Q: What does an optimally tuned hybrid (PBE-based, with a spin-orbit correction) give for Ag2GaBO4 in I-4?
A: The excess of the minimum direct energy gap over Eg as predicted by the optimally tuned hybrid is 0.39 eV.

Q: What does DFT (r2SCAN) give for monoclinic Zn3Ta2O8 in C2/c (temperature: 50, grain: 3)?
A: The r2SCAN BTE lattice thermal conductivity along c at 50 K is 79.43 W m-1 K-1.

Q: What does DFT (r2SCAN) give for rhombohedral Sr3(BO3)2 in R-3c?
A: The magnetic moment is 0.0 Bohr magnetons per atom.

Q: What does r²SCAN+rVV10 give for Mg2HfN2 in P-3m1?
A: The bulk modulus K is 126 GPa.

Q: What does r²SCAN+rVV10 give for ScMg2Sn in P4/mmm?
A: The bulk modulus K is 62 GPa.

Task: estimate the DFT (r2SCAN) result for the orthorhombic AgCd2BS4(010) surface in Pmn2_1.
Answer: ionization potential 6.5 eV

Task: estimate the DFT (r2SCAN) result for hexagonal Hf2RuAl3 in P6_3/mmc.
Answer: shear modulus μ 101 GPa and elastic modulus 249 GPa

Q: What does DFT (r2SCAN) give for Cr2VTe4 in C2/m?
A: The computed energy gap is 0.0 eV.

Q: What does r²SCAN+U give for the triclinic Fe2GeO5(001) surface in P-1?
A: The ionization potential is 6.8 eV.

Q: What does Boltzmann transport with scattering in proportion to the density of states (r²SCAN's bands fitted to HSE06's, with spin-orbit coupling) give for pyrite-type CdSe2 in Pa-3 (temperature: 300, bands: hse06, doping: 19)?
A: The Seebeck coefficient α at room temperature for 10¹⁹ cm⁻³ electron doping with relaxation time τ ∝ 1/DOS is -309 μV K⁻¹ and the thermoelectric power for 10¹⁹ holes/cm³ at room temperature in the DOS scattering model is 284 μV K⁻¹.

Q: What does r²SCAN, for the best-conducting or the mean polarisation give for tetragonal Hf2Zn3 in I4/mmm (remark: above a zero of ε1 at 2.28 eV that is too damped to count)?
A: The lowest plasmon energy for the electric field along the most conductive direction or averaged over directions is 16.27 eV.

Task: estimate the DFT (r2SCAN) result for monoclinic NaBaSbS3 in P2_1/c.
Answer: V/N 28 Å³ per atom
As measured, it has a volume of 26.95 Å³/atom (296 K, diffraction).

Task: estimate the DFT (r2SCAN) result for tetragonal HoMgSn in I4/mmm (remark: 4f moments left out).
Answer: magnetic moment 0.0 Bohr magnetons per atom

Q: What does HSE06+D3 give for orthorhombic InGaS3 in Cmc2_1?
A: The highest Γ-point phonon frequency without LO–TO splitting (HSE06) is 407 cm^-1, the HSE06 Raman efficiency of the most intense line above 50 cm⁻¹ is 589.3 10⁻⁹ per cm and steradian, the strongest-peak-to-total Raman area ratio A_peak/A_total (HSE06) is 19 % and the total Raman scattering efficiency above 50 cm⁻¹ (HSE06, LO modes excluded) is 3181.3 10⁻⁹ per cm and steradian.

Task: estimate the the Boltzmann equation for a metal (r²SCAN, scaled by Ziman's formula, with PBEsol's spin-orbit correction) result for rock-salt YSb in Fm-3m.
Answer: ρph(77 K) from Ziman's formula (r2SCAN, with any SOC correction) 4.35 uOhm cm

Task: estimate the BSE on r²SCAN result for orthorhombic ZrSnO4 in Cmmm.
Answer: linear dichroism at the O 1s absorption edge 2.20 Mb and BSE core-exciton binding energy of the first O K-edge peak -0.3 eV

Task: estimate the DFT (r2SCAN) result for tetragonal CaCu2O2 in I4_1/amd.
Answer: shear modulus μ 31 GPa and elastic modulus 83 GPa

Task: estimate the DFT (PBEsol) result for TiMoB2 in Amm2.
Answer: ρ(300 K) for 8 nm × 8 nm wire 28.9 uOhm cm

Q: What does linear response in r²SCAN give for trigonal Mo2C in P-31m?
A: The electron-phonon mass enhancement parameter λ at the r2SCAN level is 1.03.
In experiments on Mo2C (Pbcn), the electron–phonon coupling constant is 0.51 (polycrystal, by McMillan's formula, inverted McMillan formula).

Q: What does DFT (r2SCAN) give for cubic Os3Sn7 in Im-3m?
A: The magnetic moment is 0.0 Bohr magnetons per atom.

Task: estimate the hybrid DFT (HSE06) result for trigonal BiGaTeO6 in P312.
Answer: computed direct band gap 3.74 eV and computed fundamental gap including spin–orbit effects 2.98 eV
Experiment gives BiGaTeO6 (P312) a band gap of 3.49 eV (298 K, UV-vis diffuse reflectance).

Q: What does DFT (r2SCAN) give for cubic CuSe2?
A: The electrical resistivity at 300 K is 53 uOhm cm.

Q: What does Boltzmann equation in PET-MAD, on a structure that the potential relaxed and DFT didn't give for tetragonal MgCdZn2S4 in I-42m (temperature: 300, grain: 20)?
A: The relative coherence contribution to the lattice thermal conductivity at room temperature (BTE, machine-learned potential) is 0.96 %, the fraction of the scattering of heat-carrying phonons arising from four-phonon (4ph) processes at room temperature in a Boltzmann transport calculation with a machine learning interatomic potential (MLIP) is 11.5 %, the Λ at κ_cum/κL = 0.5 (MLP-based phonon BTE, 300 K) is 211.2 nm, the κL along a at room temperature (MLIP, BTE) is 11.79 W m-1 K-1, the bb component of the lattice thermal conductivity tensor at room temperature (BTE with MLIP force constants) is 11.79 W m-1 K-1 and the κL along c at room temperature (MLIP-BTE) is 10.54 W m-1 K-1.

Task: estimate the Meep, on r²SCAN result for orthorhombic Sr3Ni2O5 in Immm (gap: HSE06, wavelength: 450, period: 181, width: 54, height: 272).
Answer: wire-grid PER at 450 nm 7.9 dB and TM transmittance of the wire-grid polarizer at 450 nm 70 %